| compound | space group | system | experiment | method | result |
|---|---|---|---|---|---|
| YNbCoNi | Amm2 | at 6 GPa | - | r²SCAN | lattice constant a 3.965 Å; lattice constant b 3.145 Å; lattice constant c 10.15 Å; density 7.856 g/cm³; mean distance to the nearest neighbour 2.590 Å; mean distance from the Ni site to its 11 nearest neighbours 2.750 Å |
| CoNb$_3$S$_6$ (cobalt niobium sulfide) | #182 | +3% isotropic strain within the (0001) plane | unstrained CoNb3S6 (P6322): density = 5.14 g/cm³ (X-ray); unstrained CoNb3S6 (ordered 2s-NbS2 superstructure, P6322): a = 5.768, c = 11.886 Å (X-ray powder diffraction) | GGA-PBEsol | lattice constant a 5.853 Å; lattice constant c 11.24 Å; density 5.279 g/cm³; mean distance to the nearest neighbour 2.355 Å; shortest distance from S to its first shell of neighbours 2.304 Å; longest distance from S to its first shell of neighbours 2.489 Å |
| Ba$_2$BiTaO$_6$ (barium bismuth tantalum oxide) | #87 | uniaxial strain ∥ [001]: +1.2% | - | LDA | lattice constant a 5.907 Å; lattice constant c 8.687 Å; density 8.332 g/cm³; mean distance to the nearest neighbour 2.159 Å; shortest distance from Ba to its first shell of neighbours 2.710 Å; longest distance from Ba to its first shell of neighbours 2.959 Å |
| Ge5Sn3 | P3m1 | -3% biaxial strain in the (11-20) plane | - | GGA-PBE | lattice constant a 4.232 Å; lattice constant c 13.73 Å; density 5.473 g/cm³; mean distance to the nearest neighbour 2.539 Å; shortest distance from Ge to its first shell of neighbours 2.445 Å; longest distance from Ge to its first shell of neighbours 2.642 Å |
| Pd$_5$TlAs (palladium thallium arsenide) | #123 | - | a = 4.001, c = 7.043 Å (powder XRD) | r²SCAN | lattice constant a 4.037 Å; lattice constant c 7.116 Å; density 11.62 g/cm³; mean distance to the nearest neighbour 2.600 Å; shortest distance from Pd to its first shell of neighbours 2.499 Å; longest distance from Pd to its first shell of neighbours 2.902 Å |
| η-Ta$_2$N$_3$ | - | - | a = 8.18, b = 2.968, c = 8.147 Å (powder X-ray diffraction, on the paper's own axes) | GGA-PBEsol | lattice constant a 8.170 Å; lattice constant b 2.976 Å; lattice constant c 8.094 Å; density 13.63 g/cm³; mean distance to the nearest neighbour 2.118 Å |
| SmNdMn$_4$Ge$_4$ (samarium neodymium manganese germanide) | #123 | - | - | GGA-PBE | lattice constant a 3.995 Å; lattice constant c 10.96 Å |
| GeGa$_2$Te$_4$ | #166 | at p = 4.5 GPa | - | r2SCAN+D3(BJ) | lattice constant a 3.849 Å; density 7.038 g/cm³; mean distance to the nearest neighbour 2.724 Å; shortest distance from Ge to its first shell of neighbours 2.788 Å; longest distance from Ge to its first shell of neighbours 2.788 Å; change in volume -10.58 % |
| GeSb$_2$SeTe$_3$ | - | 2D sheet | - | GGA-PBEsol | lattice constant a 4.138 Å; mean distance to the nearest neighbour 2.918 Å; height between the outermost atoms 10.65 Å |
| ordered Ge$_{0.5}$Si$_{0.5}$O$_2$ | #20 | - | - | GGA-PBEsol | lattice constant a 7.042 Å; lattice constant b 7.046 Å; lattice constant c 6.997 Å; density 3.151 g/cm³; mean distance to the nearest neighbour 1.660 Å; shortest distance from Ge to its first shell of neighbours 1.759 Å |
| ordered FeGa$_{1.5}$Al$_{1.5}$ | #10 | - | - | GGA-PBE | lattice constant a 6.276 Å; lattice constant b 6.481 Å; lattice constant c 6.285 Å; density 5.220 g/cm³; mean distance to the nearest neighbour 2.381 Å; β of the conventional cell 90.20 ° |
| ordered Cd$_{1.5}$Mg$_{0.5}$SnO$_4$ | #6 | +2% isotropic strain within the (100) plane | - | GGA-PBEsol | lattice constant a 5.403 Å; lattice constant b 3.235 Å; lattice constant c 10.05 Å; density 6.869 g/cm³; mean distance to the nearest neighbour 2.115 Å; shortest distance from Cd to its first shell of neighbours 2.206 Å |